zinc-blende SrO
functional: HSE
remark: doubtful
bulk modulus: 66 GPa
measured: SrO (Fm-3m): bulk modulus 91.2 GPa

Na2AlH5 in P4/mmm
functional: GGA-PBEsol
bulk modulus: 25 GPa

GaAl4P5 in I-4m2
functional: MACE-MPA-0 (machine-learned potential)
bulk modulus: 93 GPa

TiBi in P2_13
functional: HSE12
bulk modulus: 104 GPa